crystal & symmetry & method & bulk modulus [GPa] & observed \\
\hline
Ba$_{2}$YCu$_{4}$O$_{8}$ & Cmmm & PBE, Reuss's bound, as under hydrostatic pressure & 95 & bulk modulus = 118 GPa (powder, neutron diffraction) \\
B27 FeB & - & rev-vdW-DF2 & 296 & bulk modulus = 248 GPa (powder, X-ray diffraction in a diamond anvil cell to 24 GPa) \\
W & - & optB86b-vdW & 319 & bulk modulus = 323 GPa (298 K) \\
rock-salt EuTe & Fm-3m & r2SCANh & 36 & bulk modulus = 40 GPa \\
FeV2O4 & Fd-3m & r²SCAN & 201 & - \\
half-Heusler TiNiSn & - & HSEsol & 152 & bulk modulus = 124.9 GPa \\
α-AgGaO2 & R-3m & AM05 & 152 & bulk modulus = 172 GPa (delafossite, powder, high-pressure X-ray diffraction) \\
wolframite-type ZnWO$_{4}$ & - & r2SCAN0 & 169 & bulk modulus = 153 GPa (ultrasonic velocities) \\
Tl$_{3}$AsSe$_{3}$ & R3m & BEEF-vdW & 11 & - \\
cubic RbBH4 & F-43m & HSE06+D3 & 16 & RbBH4 (Fm-3m): bulk modulus = 14.5 GPa \\
Co2SiO4 & Pnma & HSEsol & 159 & bulk modulus = 148 GPa \\
perovskite KMgF$_{3}$ & Pm-3m & HSE06+D3 & 79 & bulk modulus = 75.6 GPa (perovskite, single crystal, 298 K, adiabatic, ultrasonic pulse) \\